[PBEsol] T′-La2CuO4 in I4/mmm: average volume per atom = 14.0 Å³ per atom [measured: La2CuO4 (Cmce): volume 13.58 Å³/atom (diffraction)]
[rVV10] MgNiSi in Pnma, Cu_Ni center, 1 in 8: DOS within ~0.4 eV of E_F = 0.371 states/eV per atom
[MACE-MPA-0 (machine-learned potential)] ordered Mg0.25Hg0.25Zn0.375Cd0.125S in Pm: bulk modulus K = 56 GPa
[r2SCAN] stannite Cu2CdSnS4: lattice parameter a = 5.587 Å, c-axis lattice parameter = 10.87 Å [measured: a = 5.586, c = 10.83 Å (298 K)]
[r2SCAN] V2Co2Zn in P4/mbm, (101) surface, 9.9 Å film (remark: doubtful: the cells may be in different spin or electronic states, so their differences needn't come from the stated change): γ_surf = 2.68 J/m²
[PBEsol] AgSn2Sb3 in Cc, V_Sn^{0} center (site 1 of 2), 36-atom cell (remark: doubtful: a label or description may not fit the structure that was computed): DOS within ~0.4 eV of E_F = 0.253 states/eV per atom
[PET-OMat-S (machine-learned potential)] Ba3Si2As4 in C2/c, Pb_As center (next to 2 Si), 1 in 16: substitution energy = 1.87 eV
[r²SCAN+SOC] PdPtSb2 in P-3m1, (10-10) surface, 7.1 Å film (remark: doubtful: it includes the strain energy of another functional's geometry): γ_surf = 0.73 J/m²